First-principles data

Calculations on a neutral Ge-on-Si antisite in SnGe4Si in P3m1 (24-atom cell, from the pure elements) with PET-OMAD-S (machine-learned potential) yield a ΔE_f of -0.09 eV.

Calculations on Br substituting for S in MnS in R-3m (1 in 14) with DFT (PBE) yield a length of lattice vector a of 3.644 Å, a length of lattice vector c of 8.900 Å, a doped-site bond distance d_avg, averaged over the 6 nearest neighbours of 2.831 Å and a volumetric strain based on volume per atom of 1.101 %.

With SevenNet-l3i5 (machine-learned potential), we obtain for Ti2ZrHfSi8 in Cm a formation enthalpy of -0.61 eV per atom.

With rev-vdW-DF2, we obtain for a neutral Vac_Ge center (next to 3 Se and 3 Te) in SnGe2SeTe2 in P3m1 (periodic cell with 24 atoms) a theoretical width of the largest electronic gap close to E_F of 0.554 eV and a theoretical HOMO-LUMO gap of 0.000 eV.

Calculations on NbTaP2O10 in P4mm with WC yield a K_0 of 144 GPa.

With DFT (PBEsol), we obtain for a Si_B center (site 1 of 4) in AlBN2 in P3m1 (8.33% Si-doped) (remark: doubtful) a M_tot per cell of 0.320 Bohr magnetons and a largest local magnetic moment (spin contribution) of 0.008 Bohr magnetons.

Calculations on the (11-20) surface of InAlSb2 in R3m (9.0 Å film) with HSE06@PBE yield an ionisation energy of 4.99 eV.

With DFT-LDA, we obtain for IrCo3Mn4Si4 in Pm a volume per atom of 11.4 A^3/atom.

Calculations on the (100) facet of ferroelectric orthorhombic ZrO2 (10.5 Å slab) with r2SCAN+rVV10 (remark: doubtful: the cells may differ in a second way, such as a distortion that only some of them made, so their differences needn't come from the stated change) yield an ionisation energy of 7.64 eV.

With DFT-LDA, we obtain for a neutral Mn_Zn center in Mn2ZnSe4 in I4_1/amd (28-atom supercell, referenced to the pure elements) (remark: doubtful: it includes the strain energy of another functional's geometry) a ΔE_f of 1.07 eV.

Calculations on the (110) surface of zinc-blende GaSb in F-43m (10.8 Å film) with DFT (PBEsol) yield a surface energy σ of 0.57 J m-2.

Calculations on AgGaTe2 in I-42d with DFT-LDA yield a Hill shear modulus of 18.86 GPa, a Hill-averaged Young's modulus of 51.03 GPa, an elastic stiffness coefficient c11 of 75.42 GPa, an elastic stiffness coefficient c12 of 51.13 GPa, an elastic stiffness coefficient c13 of 49.73 GPa and an elastic stiffness coefficient c33 of 69.64 GPa.

Calculations on the (0001) surface of Sc2O3 in R-3c (7.1 Å film) with vdW-DF2 yield an electron affinity of 3.82 eV.

Calculations on the (10-10) facet of Sn4CuPd3 in P-3m1 (7.1 Å slab) with DFT (PBE) yield a WF of 4.11 eV.

With DFT (PBEsol), we obtain for the (100) facet of MoWSi4 in C2/m (15.7 Å slab) (remark: doubtful: it includes the strain energy of another functional's geometry) a surface energy σ of 2.69 J m-2.

With DFT (PBEsol), we obtain for P substituting for S (site 1 of 2) in SrLa2S2Se2 in Cc (25% P) a length of lattice vector a of 8.952 Å, a unit-cell edge length b of 12.49 Å, a length of lattice vector c of 7.703 Å, a doped-site bond distance d_avg, averaged over the 9 nearest neighbours of 3.140 Å and a volumetric strain based on volume per atom of 0.459 %.

Calculations on a Ni_Co center in Al2Co3Ir3 in P-6m2 (16.7% Ni-doped) with DFT (PBEsol) yield a mean density of states in a window of roughly ±0.4 eV centred on E_F of 1.167 states/eV per atom, a spin polarization near E_F of -34.03 % and a largest local magnetic moment (spin contribution) of 1.474 Bohr magnetons.

Calculations on the (11-20) surface of Ti2AlC MAX phase in P63/mmc (7.7 Å film) with r2SCAN meta-GGA yield a WF of 3.15 eV.

Calculations on the (110) facet of TiHfSi4 in F222 (8.5 Å slab) with DFT-LDA yield a mean density of states in a window of roughly ±0.2 eV centred on E_F of 0.631 states/eV per atom.

Calculations on the (010) facet of TaAlO4 in Pbcn (5.6 Å slab) with AM05 (remark: doubtful: it includes the strain energy of another functional's geometry) yield a surface energy σ of 1.02 J m-2.

Calculations on CuAl7 in C2/m with vdW-DF-cx yield a mean density of states in a window of roughly ±0.4 eV centred on E_F of 0.370 states/eV per atom.

When bulk CdS (P63mc) is measured, the band gap is 2.42 eV. Calculations on the (10-10) surface of wurtzite CdS in P63mc (7.1 Å film) with HSE06@PBE yield a theoretical band gap of 2.49 eV.

With rev-vdW-DF2, we obtain for CrAsBr in P3m1 a volume per atom of 21.8 A^3/atom.

With DFT (PBEsol), we obtain for TaLa2LiO6 in P2_1/c a K_0 of 104 GPa.

Calculations on the (11-20) facet of Ti2CN in R-3m (8.9 Å slab) with DFT (PBEsol) yield a WF of 3.35 eV.

Calculations on Pt3PdS3Te in Pm with DFT (PBEsol) yield a K_0 of 121 GPa.

With SevenNet-l3i5 (machine-learned potential), we obtain for Al3NiRu in I4mm a formation enthalpy of -0.63 eV per atom.

Calculations on the (11-20) surface of Ga3NAs2 in P3m1 (3.7 Å film) with DFT-LDA yield a surface energy σ of 0.35 J m-2.

Calculations on the (100) facet of GaTlSe2 in I4/mcm (7.8 Å slab) with DFT (PBE) yield an electron affinity of 4.82 eV.

With rev-vdW-DF2, we obtain for an isolated sheet of rhombohedral GeSe (number of layers: 3) an average distance from each atom to its closest neighbor of 2.588 Å, a distance between the outermost atomic planes of 9.175 Å and a mean interlayer spacing ⟨d⟩ of 3.888 Å.

With DFT (PBEsol), we obtain for AlFe3Co2Ni2 in I4mm a mean density of states in a window of roughly ±0.4 eV centred on E_F of 0.980 states/eV per atom, a spin polarization near E_F of -62.29 %, a largest local magnetic moment (spin contribution) of 2.729 Bohr magnetons and a ΔH_mix relative to Fe2CoNi (P4/mmm) and Al2CoNi (P4/mmm) of -5.468 meV per atom.

With WC, we obtain for Zn4HgAs3 in P4/mmm a mean density of states in a window of roughly ±0.4 eV centred on E_F of 0.272 states/eV per atom.